crystal; space group; theory; cell volume per atom [Å^3/atom]; measured
Ru5NiPt2; C2/m; DFT-r2SCAN; 14; -
InGa3Sb4; Pm-3m; DFT-r2SCAN; 25; -
CuInS2; Pna21; DFT-PBEsol; 21; CuInS2 (I-42d): volume 21.20 Å³/atom (diffraction)
TiPtGe2; Pmc21, orthorhombic; DFT-r2SCAN; 17; -
InGa3P2Sb2; P-4m2, tetragonal; PET-OMat-S (machine-learned potential); 27; -
Mg2Ir2Al; Immm, orthorhombic; DFT-r2SCAN; 17; -
FePSe; P21/c, monoclinic; MACE-MPA-0 (machine-learned potential); 14; -
Ca2CdAuZn4; Pm; MACE-MPA-0 (machine-learned potential); 21; -
MgCdSc3Ag; I4/mmm, tetragonal; MACE-MPA-0 (machine-learned potential); 22; -
CsHSe; R3m; DFT-PBEsol; 32; -
Lu4Se3S; Pm-3m, cubic; SOGGA; 21; -
Ca6SnSiO2; Fm-3m, cubic; AM05; 21; -
V4Pt; R-3m, rhombohedral; MEAM (force field); 14; -
Hf2TiSnS8; P2/m; r²SCAN+D3(BJ); 22; -
VRuIrGa; F-43m; DFT-PBEsol; 13; -
Co3Ni2; R-3m, rhombohedral; DFT-r2SCAN; 11; -